{"compound": "rock salt InN", "space_group": "Fm-3m", "system": "+1.5% uniaxial strain along [110]", "method": "optB88-vdW", "mean atomic volume [A^3/atom]": 13, "observed": "unstrained InN (P63mc): volume = 15.39 Å³/atom (diffraction)"}
{"compound": "SrPd2P4", "space_group": "I4/mmm", "method": "r²SCAN", "remark": "doubtful", "intrinsic resistivity at 300 K [uOhm cm]": 71}